First-principles data

r²SCAN run on GaInAsSb [P3m1], (0001) in-plane biaxial strain of +1.5%, no out-of-plane cell relaxation finished: energy difference ΔE with respect to the unstrained lattice = 5.108 meV/atom, mean biaxial stress (tension positive) = 1.836 GPa
HSE run on NaNbO3 [R3m], -0.75% equibiaxial strain in (0001) finished: theoretical smallest direct gap = 4.803 eV [measured: unstrained NaNbO3 (Pbcm): smallest direct gap 4.45 eV (295 K, spectroscopic ellipsometry)]
GGA-PBE run on Tl2Te5 [I4/m] finished: compression modulus = 11 GPa
GGA-PBEsol run on HoAgSe2 [I4_1/amd] finished: net magnetic moment μ = 1.0 μB/atom
GGA-PBE run on VNiP [F-43m] finished: volume = 14 Å³ per atom
PET-OMat-S (machine-learned potential) run on CoRuSi2 [P4mm] finished: volume = 12 Å³ per atom
PET-OMat-S (machine-learned potential) run on Mg3Cd3Sb4 [P-42m] finished: lowest optical phonon frequency at Γ (imaginary shown as negative) = -31.63 cm-1
TPSS run on LaYO3 [P3m1], (0001) in-plane biaxial strain of +2.4%, no out-of-plane cell relaxation (remark: doubtful) finished: hole eff. mass (directional harmonic avg.) = 1.240 mₑ